Computed values

tetragonal ordered Mg0.5Zn0.5BeS2 (P-42m) by mBEEF -> directionally averaged hole effective mass (harmonic mean) 0.578 mₑ
cubic Sc2RuAl (Fm-3m) by DFT-PBEsol -> formation enthalpy -0.51 eV per atom
RbKZrF6 (P312) by PBE0+SOC -> theoretical min. direct gap 9.805 eV
rhombohedral Pd3O8 (R-3) by SevenNet-l3i5 (machine-learned potential) -> GH 20.44 GPa, Hill-averaged Young's modulus 57.10 GPa, elastic stiffness coefficient c11 198.7 GPa, elastic stiffness coefficient c12 121.3 GPa, elastic stiffness coefficient c13 47.61 GPa, elastic stiffness coefficient c33 96.18 GPa
cubic Ag3AsO4 (P-43n), (001) biaxial strain, ε = +1% by DFT (r2SCAN) (remark: without LO-TO splitting) -> highest optical phonon frequency at Γ 771 1/cm
K2Pd3Te4 (Fmmm) by r²SCAN+rVV10+SOC (remark: doubtful: the gap is so narrow that the bands may be inverted) -> directionally averaged hole effective mass (harmonic mean) 0.552 mₑ
tetragonal KGaTe2 (I4/mcm) by hybrid DFT (HSE06) -> largest normal-mode wavenumber at the simulation cell's Brillouin-zone center 229.9 1/cm
ZrNiCu4 (F-43m) by EAM (force field) (remark: without LO-TO splitting) -> highest optical phonon frequency at Γ 408 1/cm
hexagonal MoP by rVV10 (remark: without LO-TO splitting) -> highest optical phonon frequency at Γ 388 1/cm [experiment: highest zone-centre phonon = 409 cm⁻¹ (single crystal, Raman at room temperature)]
tetragonal TaIr2In (I4/mmm) by DFT-PBEsol -> bulk modulus K 259 GPa
KRhSe2 (R3m), -1.5% biaxial strain in the (0001) plane by DFT-PBEsol -> minimum optical phonon frequency ω_min at the Γ point (imaginary modes negative) 100.1 1/cm
monoclinic Cs2SiS3 (C2/m) by HISS -> theoretical energy band gap 4.51 eV
hexagonal Zr5Zn (P-62m) by PET-MAD-S 1.6 (machine-learned potential) -> volume per atom 21.8 Å^3/atom
Sc3Ru2Ir (P4/mmm), on the lattice of Sc3Ru2Ni by DFT (r2SCAN) -> average DOS within approximately ±0.2 eV of the Fermi level 0.503 states/eV per atom, Drude ħω_p (c-axis component) 6.683 eV, (ρλ)_avg over directions 8.908 10⁻¹⁶ Ω m², resistivity–mean free path product in the basal plane 8.901 10⁻¹⁶ Ω m², c-axis resistivity–mean free path product 8.924 10⁻¹⁶ Ω m²
trigonal ordered Cd0.5Zn0.5Se0.25Te0.75 (P3m1) by PET-OMat-S (machine-learned potential) -> formation enthalpy -0.47 eV per atom
Si3Se4 (Pbam) by DFT (r2SCAN) (remark: doubtful: it relaxed to a cell whose proportions differ from the given one's by over 8%) -> formation enthalpy -0.07 eV per atom
trigonal Zn2SiO4 (P-3m1) by DFT-PBEsol -> total (electronic + ionic) dielectric constant 13.3 [experiment: Zn2SiO4 (willemite, R-3): static permittivity = 6.6 (ceramic, microwave frequency)]
ZnSiN2 (I-42d), +2.4% biaxial strain in the (001) plane, other dimensions held by DD-RSH-CAM -> theoretical min. direct gap 5.141 eV
rhombohedral ordered In0.5Ga0.5As0.25P0.75 (R3m) by DFT-PBEsol -> formation enthalpy -0.14 eV per atom
orthorhombic TaZr2TiN4 (Pmm2) by SevenNet-l3i5 (machine-learned potential) -> volume per atom 11.1 Å^3/atom
orthorhombic ordered Sn0.5Ge0.25Si0.25 (Pmm2), external pressure of 0.5 GPa by hybrid DFT (HSE06) -> theoretical energy band gap 0.00 eV
rhombohedral Nb3MoS8 (R3m) by rVV10 (remark: without LO-TO splitting) -> highest optical phonon frequency at Γ 374 1/cm
CdO (R3m) by MACE-MPA-0 (machine-learned potential) -> minimum optical phonon frequency ω_min at the Γ point (imaginary modes negative) 34.01 1/cm
orthorhombic Ti2N2O (Cmc2_1) by DFT-PBEsol -> total (electronic + ionic) dielectric constant 11.8
orthorhombic InB3PSb3 (Pmm2) by r²SCAN+rVV10 (remark: doubtful: it includes the strain energy of another functional's geometry) -> formation enthalpy 0.24 eV per atom
tetragonal KRb2F3 (I4/mmm) by DFT (r2SCAN) (remark: doubtful) -> directionally averaged hole effective mass (harmonic mean) 5.665 mₑ
hexagonal Sr5Mg (P-62m), in the unit cell of Ca5Mg by HISS+SOC (remark: doubtful: the average over energy may be far from the value at the Fermi level itself, and can even change the other way) -> average DOS within approximately ±0.2 eV of the Fermi level 0.721 states/eV per atom
CaMgTl2I6 (Pm) by DFT (LDA) -> ΔE_mix vs. P21/m CaTlI3 and P21/m MgTlI3 5.241 meV atom⁻¹, directionally averaged hole effective mass (harmonic mean) 0.514 mₑ
HgZn5S6 (C222) by PET-MAD-S 1.6 (machine-learned potential) -> volume per atom 20.6 Å^3/atom
monoclinic Sc2GaN3 (P2/m), in the unit cell of Sc2AlN3 by DFT-PBEsol -> average nearest-neighbor distance 2.148 Å, mean Ga-site bond distance (CN = 6) 2.168 Å
orthorhombic Ca2CdNi2 (Immm) by hybrid DFT (HSE06) (remark: without LO-TO splitting) -> highest optical phonon frequency at Γ 201 1/cm
SnSiO4 (C2221) by PBEsol+U -> conduction-band effective mass 0.55 mₑ